DFT results

- Ni₃Pr₂DyGe₆ (R3̄m): PBE V/N 18.0 A^3/atom
- Ge6Si5C (P3m1), -1.6% biaxial strain in the (11-20) plane: SevenNet-0 (machine-learned potential) V/N 20.0 A^3/atom
- InP, +2% axial strain in the [111] direction: GFN1-xTB (tight binding) V/N 26.9 A^3/atom [expt.: unstrained InP (F-43m): volume 25.03 Å³/atom (diffraction)]
- ZnFe₅O₈ (F4̄3m), +1% axial strain in the [111] direction: MACE-MPA-0 (machine-learned potential) (remark: not the ground state) V/N 11.6 A^3/atom
- Hf3CN2 (P-3m1), +2% uniaxial strain along [0001]: LDA V/N 11.5 A^3/atom
- NiFe₂VP₂ (Pmc2₁): PBE V/N 11.8 A^3/atom
- V6BC3 (Amm2): PET-OMat-S (machine-learned potential) V/N 9.3 A^3/atom
- 4H-Au (P63/mmc), -1.5% uniaxial strain along [0001]: PET-MAD-S 1.6 (machine-learned potential) V/N 17.8 A^3/atom [expt.: unstrained Au (Fm-3m): volume 16.96 Å³/atom (diffraction)]
- CeOTe (P3m1), -0.8% isotropic strain within the (112̄0) plane: PBE V/N 25.2 A^3/atom
- ordered Si₀.₅Ge₀.₅ (R3m): PBE V/N 22.0 A^3/atom
- TbV2Ir3 (Imma): PBE V/N 17.1 A^3/atom
- AlInGa₆N₈ (P4̄2m): PET-OMAD-S (machine-learned potential) V/N 11.7 A^3/atom